Task: estimate the r2SCAN meta-GGA result for Ti6O (space group P-31m, No. 162) (-3.6% biaxial strain in the (11-20) plane, other dimensions held).
Answer: average distance from each atom to its closest neighbor 2.044 Å, shortest center-to-vertex distance in the O coordination polyhedron 2.031 Å and maximum first-shell O–neighbour separation r_max 2.076 Å

Task: estimate the DFT-LDA result for SbB3N4 (space group Cm, No. 8) (on the lattice of AlB3N4) (remark: doubtful: the gap is so narrow that the bands may be inverted).
Answer: CBM effective mass 0.58 mₑ

Experimentally, unstrained BaO (phase not stated) has an electron mass of 0.86 m_e (500 to 700 K, polaron, Hall mobility).
Task: estimate the HSE06 hybrid DFT result for NiAs-type BaO (-3% biaxial strain in the (10-10) plane).
Answer: CBM effective mass 0.56 mₑ

Q: What does HSE06 hybrid DFT give for Cu2MnTiS4 (space group Fmm2, No. 42)?
A: The CBM effective mass is 0.79 mₑ.

Q: What does BEEF-vdW give for SrMg2F6 (space group C2/m, No. 12) (remark: doubtful: it includes the strain energy of another functional's geometry)?
A: The formation energy is -3.8 eV atom⁻¹.

Task: estimate the HLE17 result for Fe6Ga2N (space group P4/mmm, No. 123).
Answer: total magnetic moment per atom 1.6 μB/atom

Q: What does r2SCAN meta-GGA give for RbLiCrO4 (space group P6_3, No. 173)?
A: The G_Hill is 16.34 GPa, the polycrystalline Young's modulus (Hill) is 42.01 GPa, the C11 is 46.44 GPa, the C12 is 22.88 GPa and the C13 is 22.59 GPa.

Task: estimate the CHGNet 0.3.0+D3(BJ) (machine-learned potential) result for C4H12Br4FeP (space group F-43m, No. 216) (at 0.5 GPa).
Answer: volume per atom 13 Å^3/atom

Q: What does r2SCAN meta-GGA give for MgPd4Zn2Ga (space group Cmmm) (at 16 GPa)?
A: The mean density of states in a window of roughly ±0.4 eV centred on E_F is 0.270 states/eV per atom.

Q: What does rVV10 give for PbFe4As10O22 (space group P-1, No. 2) (-1% biaxial strain in the (001) plane) (remark: not the ground state; without LO-TO splitting)?
A: The top zone-centre optical mode is 726 cm-1.

Task: estimate the DFT (PBEsol) result for Y2NbVO8 (space group I-4m2, No. 119) (+1% biaxial strain in the (110) plane).
Answer: energy relative to the unstrained structure 1.426 meV atom⁻¹ and half-trace of the in-plane stress tensor (compression negative) 1.758 GPa

Task: estimate the PBEsol+D3 result for NaCl (space group R3m, No. 160) (+3% biaxial strain in the (11-20) plane, other dimensions held).
Answer: harmonic mean of the directional hole effective masses 2.391 mₑ

Task: estimate the r2SCAN meta-GGA result for MgPdO3 (space group P6_3/mmc, No. 194).
Answer: CBM effective mass 1.57 mₑ

Task: estimate the SevenNet-0 (machine-learned potential) result for NiAs-type TiS.
Answer: bulk modulus K 130 GPa

As measured, Ba2BiTaO6 (R-3) has a band gap of 3.2 eV (film, 40 nm, optical absorption).
Q: What does HSE06 hybrid DFT give for monoclinic Ba2BiTaO6?
A: The computed band gap E_g is 3.5 eV.

Q: What does MACE-MPA-0 (machine-learned potential) give for Ba3GeO (space group Pm-3m, No. 221)?
A: The G_Hill is 21.99 GPa, the polycrystalline Young's modulus (Hill) is 55.99 GPa, the C11 is 78.58 GPa, the C12 is 22.39 GPa, the C44 is 18.66 GPa and the ν_H is 0.273.